1. HfZrSiGeO8 (I-4): MACE-MPA-0 (machine-learned potential) elastic Debye temperature 564.7 K
2. Hf3ZrCN3 (I4mm), neutral Hf vacancy (next to 2 C and 4 N), 32-atom cell, from the pure elements: vdW-DF2 (remark: doubtful: it includes the strain energy of another functional's geometry) defect formation energy 2.41 eV
3. (001) rock-salt MgO surface, film 4.2 angstroms in thickness: PBE+D3(BJ) electron affinity 1.96 eV [expt.: MgO (Fm-3m): electron affinity = 1 eV]
4. Zr3Ti2Si3 (P63/mcm), W substituting for Zr, 1 in 12: DFT-PBE substitution energy 1.49 eV
5. WGe2 (I4/mmm), (001) surface, 4.1 Å film: PET-MAD-S 1.6 (machine-learned potential) surface energy 1.36 J/m²
6. (010) Ga3P2Sb surface (Imm2, no. 44), film 18.2 angstroms in thickness: r2SCAN+rVV10 electron affinity 4.08 eV
7. ZnCdRh4O8 (F-43m, no. 216): DFT-r2SCAN density 7.277 g/cm³, mean distance to the nearest neighbour 2.043 Å, lattice constant a 8.684 Å, mean distance from Zn to its 4 nearest neighbours 2.044 Å, mean distance from Cd to its 4 nearest neighbours 2.144 Å
8. Al3InGa2As6 (P1): DFT-PBEsol energy of formation -0.35 eV per atom
9. CuAg3 (Pm-3m, no. 221): DFT-PBEsol bulk modulus 129 GPa
10. TiNbSi2 (Immm), (100) surface, 3.6 Å film: DFT-PBE density of states within about 0.2 eV of the Fermi level 1.154 states/eV per atom
11. (110) RuNiSi2 surface (P4/mmm, no. 123), film 6.2 angstroms in thickness: RPBE (remark: doubtful: it includes the strain energy of another functional's geometry) surface energy 0.91 J/m²
12. (001) MnP surface (Pnma, no. 62), film 11.6 angstroms in thickness: DFT-PBEsol surface energy 2.46 J/m²
13. MnFeSSe (Pmm2, no. 25): DFT-r2SCAN calculated band gap 0.00 eV
14. PdAl, (001)-oriented slab, approx. thickness 7 Å, Pt instead of the outermost Al: DFT-PBE density of states within about 0.2 eV of the Fermi level 0.431 states/eV per atom
15. (100) Ga2AlAs2Sb surface (I-4m2, no. 119), film 8.4 angstroms in thickness: DFT-HSE06 electron affinity 3.72 eV
16. beta-RuP4, neutral vacancy on the phosphorus sublattice (site 4 of 6), 30-atom simulation cell: PW91 (remark: doubtful) net spin moment of the cell 0.107 μB, largest spin moment on one atom 0.044 μB
17. (010) Ga3AlP2As2 surface (Cm, no. 8), film 3.9 angstroms in thickness: PET-OMAD-S (machine-learned potential) surface energy 0.65 J/m²
18. In2GaAl3Sb5As (Cm): PET-OMat-S (machine-learned potential) bulk modulus 45 GPa
19. AuSn2 (I4/mmm, no. 139): MACE-MPA-0 (machine-learned potential) volume 24.5 Å³ per atom [expt.: AuSn2 (Pbca): volume = 23.88 Å³/atom (diffraction)]
20. L21 Ni2ZnGe, neutral vacancy on the zinc sublattice, 32-atom simulation cell: revPBE density of states within about 0.4 eV of the Fermi level 0.537 states/eV per atom
21. Ge5SiN8 (Pm, no. 6), neutral oxygen interstitial, 28-atom simulation cell: HSE06@PBE calculated widest gap near the Fermi level 3.677 eV, calculated gap between filled and empty levels 3.677 eV
22. TaAl3 (Pm-3m, no. 221), gold at the aluminum position, on 1 of 24 sublattice sites: LAK (remark: doubtful: it includes the strain energy of another functional's geometry) substitution energy -0.46 eV
23. MoVS4 (Pmma), sheet, 3 layers: optB88-vdW density of states within about 0.2 eV of the Fermi level 0.552 states/eV per atom
24. rock-salt NiO: MACE-MPA-0 (machine-learned potential) (remark: not the ground state) volume 9.6 Å³ per atom [expt.: volume = 9.11 Å³/atom (diffraction)]
25. Ta3B2 (P4/mbm, no. 127): PET-OMat-S (machine-learned potential) energy of formation -0.67 eV per atom
26. HfTiO4 (P2/c): DFT-PBEsol (remark: doubtful: it includes the strain energy of another functional's geometry) energy of formation -3.29 eV per atom [expt.: HfTiO4 (orthorhombic alpha-PbO2 type, disordered, Pbcn): formation enthalpy = -2034 kJ/mol (powder, 298 K, oxide-melt solution calorimetry with tabulated oxide enthalpies)]
27. In2Te3 (R-3m), sheet, 1 layer: PBE+D3(BJ) cleavage energy 0.54 J/m²
28. Ga6P5As (Cm, no. 8), neutral vacancy on the gallium sublattice (site 6 of 6), 36-atom simulation cell: DFT-PBE mean outward shift of the defect site's first shell of neighbours 0.011 Å, largest shift of a host atom 0.522 Å
29. HfGe2Si3N8 (Cm, no. 8): DFT-PBE (remark: doubtful) energy of formation -0.49 eV per atom
30. SnCu, (10-10) film, about 7 Å thick, with Ta for the outermost Sn: DFT-PBEsol density of states within about 0.2 eV of the Fermi level 1.109 states/eV per atom
31. (100) Cu2CdTiS4 surface (I-42m, no. 121), film 10.9 angstroms in thickness: DFT-r2SCAN ionization potential 6.46 eV
32. (010) Ta2O5 surface (Cmmm, no. 65), film 13.1 angstroms in thickness: DFT-PBE electron affinity 4.65 eV [expt.: Ta2O5 (phase not stated): electron affinity = 3.3 eV]